Formula & Symmetry & Case & Functional & Remark & Result & expt. \\
\hline
orthorhombic As$_{2}$O$_{5}$ & Fdd2 & biaxial ε$_{∥}$ = -2.4%, (100) plane & MACE-MPA-0 (machine-learned potential) & - & V/N 16.3 Å^3/atom & unstrained As2O5 (P212121): volume = 12.07 Å³/atom (diffraction) \\
monoclinic Sn$_{3}$GeSi$_{2}$N$_{8}$ & C2 & uniaxial strain ε = -0.8% along [010] & PET-OMAD-S (machine-learned potential) & - & V/N 12.4 Å^3/atom & - \\
rutile-type ZrO$_{2}$ & P4$_{2}$/mnm & - & DFT-r2SCAN & - & V/N 12.9 Å^3/atom & ZrO2 (P21/c): volume = 11.73 Å³/atom (298 K, diffraction) \\
tetragonal CsKMgSe$_{2}$ & P$\bar{4}$m2 & - & DFT-PBEsol & - & V/N 33.5 Å^3/atom & - \\
RbAg3Fe4F12 & Pm & - & DFT-r2SCAN & - & maximum local spin moment 3.690 Bohr magnetons & - \\
CsCl-type NiMn & - & biaxial ε$_{∥}$ = -1%, (001) plane & MEAM (force field) & - & energy difference ΔE with respect to the unstrained lattice -4.615 meV per atom; half-trace of the in-plane stress tensor (compression negative) 7.390 GPa & - \\
Pb2Si4CGe5 & P3m1 & at 6 GPa & rVV10 & - & N(E) within ~0.4 eV of E$_{F}$ 0.384 states/eV per atom & - \\
Ta2MoCo9 & R3m & +1.6% biaxial strain in the (0001) plane & MACE-MPA-0 (machine-learned potential) & - & energy difference ΔE with respect to the unstrained lattice 8.618 meV per atom; half-trace of the in-plane stress tensor (compression negative) 6.994 GPa & - \\
Li2PdO2 & Immm & +1% biaxial strain in the (100) plane & DFT-PBE & - & energy difference ΔE with respect to the unstrained lattice 0.832 meV per atom; half-trace of the in-plane stress tensor (compression negative) 1.592 GPa & - \\
wurtzite GaAs & P63mc & +1.2% biaxial strain in the (0001) plane & Tersoff (force field) & - & lowest optical phonon frequency at Γ (imaginary shown as negative) 98.80 cm⁻¹ & - \\
orthorhombic Li$_{4}$Cr$_{3}$Ni$_{3}$O$_{12}$ & F222 & - & DFT-r2SCAN & - & total magnetic moment per atom 0.45 μB/atom & - \\
orthorhombic ordered In$_{0.25}$Ga$_{0.75}$As & Amm2 & biaxial ε$_{∥}$ = +4.5%, (001) plane & DFT-PBEsol & - & V/N 25.1 Å^3/atom & - \\
tetragonal LiAgSe & P4/nmm & biaxial ε$_{∥}$ = +2%, (001) plane & revTPSS & - & energy difference ΔE with respect to the unstrained lattice 2.099 meV per atom; half-trace of the in-plane stress tensor (compression negative) 1.544 GPa & - \\
monoclinic Mg$_{5}$Zn$_{2}$O$_{7}$ & C2/m & - & DFT-PBEsol & - & direction-averaged hole mass m$_{h}$ (harmonic mean) 2.149 m0 & - \\
clinopyroxene MgGeO$_{3}$ & C2/c & - & MACE-MPA-0 (machine-learned potential) & - & V/N 11.3 Å^3/atom & volume = 10.88 Å³/atom (293 K, diffraction) \\
tetragonal Sr$_{2}$HfPbO$_{6}$ & I4/m & - & r2SCAN+rVV10 & doubtful & direction-averaged hole mass m$_{h}$ (harmonic mean) 2.488 m0 & - \\
tetragonal VWO$_{5}$ & I4mm & - & DFT-r2SCAN & - & calculated bandgap energy 0.00 eV & - \\
LiAgP2S6 & C2 & - & DFT-PBEsol & - & mass per unit volume 3.033 g/cm3; average nearest-neighbor distance ⟨d$_{NN}$⟩ 2.146 Å; cell parameter a 11.08 Å; length of lattice vector b 6.827 Å; c 6.605 Å; lattice angle β of the conventional cell 126.0 degrees & - \\
rhombohedral GeSi$_{6}$C$_{7}$ & R3m & - & vdW-DF-cx & doubtful: it includes the strain energy of another functional's geometry & formation energy 0.63 eV atom⁻¹ & - \\
trigonal ordered ZnS$_{0.5}$Se$_{0.5}$ & P3m1 & - & DFT (LDA) & without LO-TO splitting & highest-frequency Γ mode without LO–TO splitting 317 cm⁻¹ & - \\
orthorhombic GaInAsSb & Pmm2 & - & PET-OMat-S (machine-learned potential) & - & formation energy -0.17 eV atom⁻¹ & - \\
monoclinic SbAl$_{2}$PAs$_{2}$ & Cm & - & PET-MAD-S 1.6 (machine-learned potential) & - & formation energy -0.22 eV atom⁻¹ & - \\
tetragonal Sc$_{2}$Ru$_{3}$Ni$_{3}$C$_{2}$ & P$\bar{4}$m2 & biaxial ε$_{∥}$ = +1%, (001) plane & MACE-MPA-0 (machine-learned potential) & - & energy difference ΔE with respect to the unstrained lattice 2.751 meV per atom; half-trace of the in-plane stress tensor (compression negative) 3.397 GPa & - \\
trigonal Ni$_{5}$CuSn$_{6}$ & P$\bar{3}$m1 & - & DFT-PBEsol & - & V/N 17.0 Å^3/atom & - \\
BiSbSTe2 & - & sheet, +4.5% biaxial strain in its plane & DFT-PBEsol & - & calculated bandgap energy 0.35 eV & - \\
HfTi3O8 & C222 & +1.5% biaxial strain in the (010) plane & DFT-PBEsol & - & V/N 12.1 Å^3/atom & - \\
trigonal WSSe & P$\bar{3}$m1 & biaxial ε$_{∥}$ = -1.5%, (0001) plane & PBE+D3(BJ) & - & energy difference ΔE with respect to the unstrained lattice 7.365 meV per atom; half-trace of the in-plane stress tensor (compression negative) -4.229 GPa & - \\
NiFe & Pmm2 & - & DFT-r2SCAN & doubtful: it includes the strain energy of another functional's geometry & formation energy -0.05 eV atom⁻¹ & - \\
ZrPtS$_{2}$Se$_{2}$ & - & sheet, +1.5% in-plane biaxial strain & DFT (LDA) & - & energy difference ΔE with respect to the unstrained lattice 4.273 meV per atom; average in-plane stress σ$_{2D}$ (+ tensile, − compressive) 1.292 N/m & - \\
CuInO2 & P3m1 & -0.75% biaxial strain in the (0001) plane & DFT-PBE & - & ε$_{zz}$ (z normal to the (0001) plane) 0.858 % & - \\
trigonal ordered In$_{0.5}$Ga$_{0.5}$N & P3m1 & +1.5% biaxial strain in (0001), no Poisson relaxation & PET-OMAD-S (machine-learned potential) & without LO-TO splitting & highest-frequency Γ mode without LO–TO splitting 614 cm⁻¹ & - \\
Sc2In2SeTe5 & - & sheet & PW91 & doubtful & valence band maximum below the vacuum level 5.50 eV & - \\